- rhombohedral Ta2PtCu3 in #166: PET-MAD-S 1.6 (machine-learned potential) (remark: without LO-TO splitting) top optical phonon 346 cm-1
- Zr5Zn in P-62m: HSE06 hybrid DFT (remark: without LO-TO splitting) top optical phonon 210 cm-1
- cubic Mg6Ga2N in #225: PET-OMat-S (machine-learned potential) (remark: without LO-TO splitting) top optical phonon 464 cm-1
- tetragonal BiAlPAs in #115: HSE06 hybrid DFT (remark: without LO-TO splitting) top optical phonon 367 cm-1
- PtNi in R-3m, +1% biaxial strain in the (11-20) plane: MEAM (force field) (remark: without LO-TO splitting) top optical phonon 220 cm-1
- triclinic CaLaZnNbO6 in #1: SevenNet-0 (machine-learned potential) (remark: without LO-TO splitting) top optical phonon 726 cm-1
- cubic Rh2CuGe in #225: DFT (PBEsol) (remark: without LO-TO splitting) top optical phonon 234 cm-1
- tetragonal BeZn2CdSe4 in #111: MACE-MPA-0 (machine-learned potential) (remark: without LO-TO splitting) top optical phonon 420 cm-1
- AgInTe2 in I-42d, -2.4% biaxial strain in the (100) plane: r2SCAN meta-GGA (remark: without LO-TO splitting) top optical phonon 170 cm-1; vs experimental value: unstrained AgInTe2 (I-42d): highest zone-centre phonon 168 cm⁻¹ (far-infrared reflectivity)
- trigonal TiPt2S3Se3 in #156, (0001) biaxial strain, ε = -1.5%: r2SCAN+D3(BJ) (remark: without LO-TO splitting) top optical phonon 354 cm-1
- wurtzite ZnTe in P63mc, +2% biaxial strain in the (11-20) plane: DFT (PBEsol) (remark: without LO-TO splitting) top optical phonon 177 cm-1; vs experimental value: unstrained ZnTe (F-43m): highest zone-centre phonon 176.8 cm⁻¹ (inelastic neutron scattering at room temperature)
- rhombohedral Ge4SSe3 in #166: DFT (PBEsol) (remark: without LO-TO splitting) top optical phonon 228 cm-1
- rhombohedral HgMg4STe4 in #160: PET-MAD-S 1.6 (machine-learned potential) (remark: without LO-TO splitting) top optical phonon 361 cm-1
- tetragonal Ag2ZnTiS4 in #82: DFT (PBEsol) (remark: without LO-TO splitting) top optical phonon 403 cm-1
- rhombohedral Mg2Cd3Se5 in #160: DFT (PBEsol) (remark: without LO-TO splitting) top optical phonon 308 cm-1
- rhombohedral SnHg4Se2Te3 in #160, in the unit cell of SnPb4Se2Te3: PET-OMAD-S (machine-learned potential) (remark: without LO-TO splitting) top optical phonon 148 cm-1
- rhombohedral TiW4 in #166, in the unit cell of TiTa4: PET-OMat-S (machine-learned potential) (remark: without LO-TO splitting) top optical phonon 226 cm-1
- Cs2SiCl5Br in I4mm, on the lattice of Cs2GeCl5Br: r2SCAN meta-GGA (remark: without LO-TO splitting) top optical phonon 399 cm-1
- ilmenite-type MgGeO3 in R-3, -1.5% biaxial strain in the (10-10) plane: r2SCAN meta-GGA (remark: without LO-TO splitting) top optical phonon 737 cm-1; vs experimental value: unstrained MgGeO3 (R-3): highest zone-centre phonon 722 cm⁻¹ (powder, Raman and infrared spectroscopy)
- Ba2Sn3O8 in C2/m, +1.5% biaxial strain in the (001) plane, other dimensions held: HSE06 hybrid DFT (remark: without LO-TO splitting) top optical phonon 613 cm-1
- orthorhombic In5GaP4Sb2 in #21, +1% strain along the [010] axis, no transverse cell relaxation: r2SCAN meta-GGA (remark: without LO-TO splitting) top optical phonon 323 cm-1
- CoAu3 in R-3m: EAM (force field) (remark: without LO-TO splitting) top optical phonon 214 cm-1
- rhombohedral BaIr2Pd in #160: MACE-MPA-0 (machine-learned potential) (remark: without LO-TO splitting) top optical phonon 126 cm-1
- CdEr3N in Pm-3m: MACE-MPA-0 (machine-learned potential) (remark: without LO-TO splitting) top optical phonon 277 cm-1